Crystal  Space group  System  Functional  Remark  Result  experiment
monoclinic Sb₄BO₆(BO₃)  P2₁  -  HSE06  -  high-frequency dielectric constant 2.62; lowest zone-center optical phonon frequency 8 cm-1; maximum phonon frequency ω_max at Γ (with NAC) 1481 cm-1  -
KBeSb  P63/mmc  -  HSE06  -  computed electronic band gap 1.41 eV  -
orthorhombic Ni₂SiAs  Pmn2₁  -  r2SCAN  -  mass density 6.97 g/cc; formation energy ΔE_cp relative to the most competing phases 85 meV per atom; density of states at the Fermi energy 0.40 per eV per atom  -
MgSnAsP  Pna21  -  r2SCAN  -  formation energy from the elements -0.41 eV per atom  -
K2W2O7  P21/c  -  r2SCANh  -  computed electronic band gap 3.70 eV  -
tetragonal ReCuAl₂  P4/mmm  -  r2SCAN  -  volume per atom 13.4 Å^3/atom  -
monoclinic MnPdO₄  P2/m  -  r2SCAN+U  -  formation energy from the elements -1.16 eV per atom  -
hexagonal Sm₆Ni₁₅Sb₁₀  P6₃/m  -  r2SCAN+rVV10  -  shear modulus μ 34 GPa; elastic modulus 93 GPa  -
orthorhombic Cd₂SbAs  Pca2₁  -  r2SCAN's bands fitted to HSE06's (with spin-orbit coupling)  -  band-gap energy of the bands employed, from HSE06 with spin-orbit coupling (SOC) 0.47 eV  -
trigonal BaCa₂P₂  P-3m1  -  r2SCAN+rVV10  -  shear modulus μ 25 GPa; elastic modulus 63 GPa  -
Mg4CdS5  R-3m  -  Slack's formula on r2SCAN's elastic constants  -  κ_L (Slack, 300 K) 13.1 W/(m·K)  -
B1 BaO  -  -  r2SCAN  -  volume per atom 21.3 Å^3/atom  -
hexagonal AlS  P6₃/mmc  -  HSE06  -  computed direct band gap 3.26 eV  -
cubic InGa₂Ta₃N₈  P4₃32  no spin  r2SCANh  -  formation energy from the elements -0.80 eV per atom  -
potassium β-alumina (KAl₁₁O₁₇)  -  -  r2SCAN  -  bulk modulus K 168 GPa  -
hexagonal Pt₂Si  P-62m  -  r2SCAN  -  volume per atom 14.6 Å^3/atom  Pt2Si (I4/mmm): volume 15.49 Å³/atom (diffraction)
CsNaPdP2  Cmcm  -  r2SCAN+rVV10  -  bulk modulus K 32 GPa  -
hexagonal Mn₂Os₃C  P-6m2  -  r2SCAN  -  formation energy from the elements 0.08 eV per atom  -
monoclinic PdB₅P₇O₂₆  P2  (001) facet  r2SCAN  -  surface energy per unit area 0.85 J/m^2  -
tetragonal HoNiZnSi₂  I-4m2  -  r2SCAN  -  ρ(300 K) 11.9 uOhm cm  -
tetragonal CoGa₃  P4₂/mnm  -  r2SCAN  -  ratio of the second-largest to the largest principal plasma energy 0.95; solar absorptance α_s (flat surface) 51 %; daylight transmittance at a film thickness of 10 nm 21 %; plasmonic quality factor −ε_1/ε_2 at 532 nm 0.00; spectral reflectance at 532 nm 48 %; polarised reflectance contrast ΔR at 532 nm 4 points  -
monoclinic Ba₄Sr₃LaPt₂  C2  (130) facet  r2SCAN  -  surface energy per unit area 0.47 J/m^2  -
monoclinic MoReSi₂  P2₁  -  r2SCAN  -  magnetic moment 0.00 Bohr magnetons per atom  -
Cu2MnTi2O8  C2  -  r2SCAN+U, with HSE06's ε∞  -  maximum phonon frequency ω_max at Γ (with NAC) 777 cm-1; static birefringence 1.89  -
rhombohedral BaBi₂Co₂O₈  R-3  -  r2SCAN+U  -  formation energy from the elements -1.33 eV per atom  -
trigonal Na₄Li₂O  P-3m1  (01-12) facet  r2SCAN  perhaps lowered by a distortion  surface energy per unit area 0.15 J/m^2  -
rhombohedral Co₃InSnS₂  R-3m  -  AMSET without the carriers' screening of phonons (r2SCAN's bands fitted to HSE06's, with spin-orbit coupling)  -  AMSET-calculated electron mobility μ_e at 300 K 17 cm2/V·s; AMSET power factor at 300 K and optimal electron doping 50.8 μW/(cm K²); Seebeck coefficient calculated with AMSET at 300 K and an electron concentration of 10¹⁹ cm⁻³ -523 uV/K; maximum n-type thermoelectric figure of merit at 300 K for an assumed κ_L 0.84; AMSET electron mobility along the second-best axis at 300 K 11 cm2/V·s; 1/τ_POP (electrons, pure crystal, 300 K) 49.0 per ps  -
tetragonal Ge₃SiO₄Se₄  P-4  -  r2SCAN  -  mass density 4.20 g/cc; formation energy ΔE_cp relative to the most competing phases 135 meV per atom; cohesive energy 4.38 eV per atom  -
tetragonal Zr₂NiOsSb₂  P-4m2  (100) facet, no spin  r2SCAN  may be polar  surface energy per unit area 1.76 J/m^2  -
monoclinic MoTc₄Si₃  C2/m  -  anisotropic Eliashberg theory in r2SCAN  -  anisotropic Eliashberg Tc with the r2SCAN functional (incl. SOC correction, if any) 13.8 K  -
monoclinic Tb₂OBr₃  C2/m  (100) facet  r2SCAN+rVV10  -  surface energy per unit area 0.22 J/m^2  -
rhombohedral ThOBr₂  R3m  -  vdW-DF-cx  -  formation energy from the elements -2.63 eV per atom  ThOBr2 (phase not stated): formation enthalpy -1130 kJ/mol (298 K)